Simulation summary

r²SCAN run on CoUP2 in P4/nmm, no. 129, [001] axis strained uniaxially by +1% finished: density of states within about 0.2 eV of the Fermi energy = 0.690 states/eV per atom, spin polarization near EF = 66.05 %, largest local spin magnetic moment μ_spin = 2.066 Bohr magnetons
mBEEF run on La6GePb2 in Amm2, no. 38 finished: density of states within about 0.2 eV of the Fermi energy = 0.793 states/eV per atom
r²SCAN-L run on Ba2Pt3CuSn4 in P-4m2, +4.5% uniaxial strain along [001] finished: density of states within about 0.2 eV of the Fermi energy = 0.532 states/eV per atom
r²SCAN+rVV10 run on CoCsO2 in Fd-3m, no. 227 finished: density of states within about 0.2 eV of the Fermi energy = 0.262 states/eV per atom, spin polarization near EF = -97.34 %, largest local spin magnetic moment μ_spin = 2.905 Bohr magnetons [lab value: CoCsO2 (Cmce): ordered moment = 2.628 μB (for Co, 300 K, neutron powder diffraction)]
r²SCAN run on ordered Ta0.5Nb2.5Ir in P-4m2, no. 115 finished: density of states within about 0.2 eV of the Fermi energy = 0.527 states/eV per atom
vdW-DF3-opt1 run on RhPtW6 in P4/mmm, no. 123, 3 GPa finished: density of states within about 0.2 eV of the Fermi energy = 0.899 states/eV per atom
TM run on FePt2Ni in I4/mmm finished: density of states within about 0.2 eV of the Fermi energy = 0.901 states/eV per atom, mean carrier speed at the Fermi energy = 3.256 10⁵ m/s, spin polarization near EF = -50.56 %, largest local spin magnetic moment μ_spin = 3.087 Bohr magnetons
LDA run on CoTa4Nb5 in P4/mmm, no. 123, at the lattice parameters of Nb5Mo4Co finished: density of states within about 0.2 eV of the Fermi energy = 1.144 states/eV per atom
PBEsol run on Rh2YB2C in I4/mmm, no. 139, 10 GPa finished: density of states within about 0.2 eV of the Fermi energy = 0.327 states/eV per atom
PBEsol run on Sc2Gd2O in P4/mmm, no. 123, 8 GPa finished: density of states within about 0.2 eV of the Fermi energy = 0.884 states/eV per atom, spin polarization near EF = -12.03 %, largest local spin magnetic moment μ_spin = 6.827 Bohr magnetons
r²SCAN run on CoRu4Zr5 in P4/mmm, no. 123, 6 GPa (remark: doubtful) finished: density of states within about 0.2 eV of the Fermi energy = 0.403 states/eV per atom
HSE06 run on MgLa2 in I4/mmm, at 3 GPa finished: density of states within about 0.2 eV of the Fermi energy = 0.783 states/eV per atom, mean carrier speed at the Fermi energy = 5.341 10⁵ m/s
PBEsol run on Pd2CoTi2Si4 in P-3m1, no. 164, [11-20] axis strained uniaxially by +1.6% finished: density of states within about 0.2 eV of the Fermi energy = 0.595 states/eV per atom, E(ε) − E(0) = 1.518 meV per atom, uniaxial stress (tension positive) = 2.275 GPa
WC run on Sn2TaHf3 in P-3m1, no. 164, at the lattice parameters of Ti3TaSn2 finished: density of states within about 0.2 eV of the Fermi energy = 0.487 states/eV per atom
TM run on Sn2InAu2Ag in P-4m2, no. 115 finished: density of states within about 0.2 eV of the Fermi energy = 0.322 states/eV per atom
r²SCAN run on Sn2Si4GeC in Pm, no. 6, 6 GPa finished: density of states within about 0.2 eV of the Fermi energy = 0.084 states/eV per atom
PBEsol run on Ta4HfC3N in Cm, no. 8, [100] axis strained uniaxially by -0.5% finished: density of states within about 0.2 eV of the Fermi energy = 0.426 states/eV per atom, E(ε) − E(0) = 0.397 meV per atom, uniaxial stress (tension positive) = -2.013 GPa
r²SCAN run on Fe2WTa3 in P4/mmm, no. 123 finished: density of states within about 0.2 eV of the Fermi energy = 0.671 states/eV per atom, spin polarization near EF = 20.00 %, largest local spin magnetic moment μ_spin = 1.678 Bohr magnetons
PBEsol run on Ga2B2As3Sb in P3m1, no. 156, biaxial ε∥ = +2%, (10-10) plane finished: density of states within about 0.2 eV of the Fermi energy = 0.229 states/eV per atom, E(ε) − E(0) = 6.959 meV per atom, mean biaxial stress (tension positive) = 2.919 GPa
HSE06 run on Pt4TiEu3 in P4/mmm, no. 123 (remark: doubtful) finished: density of states within about 0.2 eV of the Fermi energy = 0.434 states/eV per atom
LDA run on SnGe2 in P6_222, no. 180 finished: density of states within about 0.2 eV of the Fermi energy = 0.456 states/eV per atom
PBEsol run on Co6IrNb in P4/mmm, no. 123 finished: density of states within about 0.2 eV of the Fermi energy = 1.405 states/eV per atom, spin polarization near EF = 10.10 %, largest local spin magnetic moment μ_spin = 1.005 Bohr magnetons, orbital magnetic moment of the most magnetic element = 0.046 Bohr magnetons
HSE06 run on B20 manganese monogermanide, +2% (111) biaxial strain, out-of-plane dimension fixed finished: density of states within about 0.2 eV of the Fermi energy = 0.424 states/eV per atom, spin polarization near EF = -39.22 %, largest local spin magnetic moment μ_spin = 3.353 Bohr magnetons [lab value: unstrained MnGe (B20, P213): ordered moment = 1.81 μB (for Mn, neutron powder diffraction)]
vdW-DF-C09 run on VPtS4 in P2/m finished: density of states within about 0.2 eV of the Fermi energy = 0.414 states/eV per atom, spin polarization near EF = 78.47 %, largest local spin magnetic moment μ_spin = 1.181 Bohr magnetons
LDA run on SnAg3 in P6_3/mmc, no. 194, biaxial ε∥ = -0.8%, (10-10) plane (remark: doubtful) finished: density of states within about 0.2 eV of the Fermi energy = 0.270 states/eV per atom
r²SCAN run on NiCoRu4Ta2 in P4/mmm, no. 123, [001] axis strained uniaxially by -2% finished: density of states within about 0.2 eV of the Fermi energy = 0.968 states/eV per atom, uniaxial stress (tension positive) = -3.142 GPa
LDA (VWN) run on MgSc2Ir in P4/mmm, -0.5% biaxial strain in the (110) plane finished: density of states within about 0.2 eV of the Fermi energy = 0.658 states/eV per atom, mean carrier speed at the Fermi energy = 3.702 10⁵ m/s
PBEsol run on Cu2AgRu in P2/m, no. 10, at the lattice parameters of NiAgCu2 finished: density of states within about 0.2 eV of the Fermi energy = 0.673 states/eV per atom, mean carrier speed at the Fermi energy = 3.784 10⁵ m/s
r²SCAN+SOC run on Y3Mg4Al2 in C2/m, on the lattice of Y3In4Al2 finished: density of states within about 0.2 eV of the Fermi energy = 0.698 states/eV per atom
PBEsol run on NbCo3Ni2 in P4/mmm finished: density of states within about 0.2 eV of the Fermi energy = 1.509 states/eV per atom, spin polarization near EF = -64.16 %, largest local spin magnetic moment μ_spin = 1.687 Bohr magnetons, MAE (positive for easy axis) = 0.027 meV per atom, Ku = 0.373 MJ/m³, orbital magnetic moment of the most magnetic element = 0.082 Bohr magnetons
LDA run on PbHgEu in P6_3mc, no. 186 finished: density of states within about 0.2 eV of the Fermi energy = 0.816 states/eV per atom, spin polarization near EF = 79.70 %, largest local spin magnetic moment μ_spin = 6.783 Bohr magnetons
PBEsol run on CoPt2Cu2 in P-3m1 finished: density of states within about 0.2 eV of the Fermi energy = 0.798 states/eV per atom, spin polarization near EF = -53.84 %, largest local spin magnetic moment μ_spin = 1.833 Bohr magnetons, orbital magnetic moment of the most magnetic element = 0.104 Bohr magnetons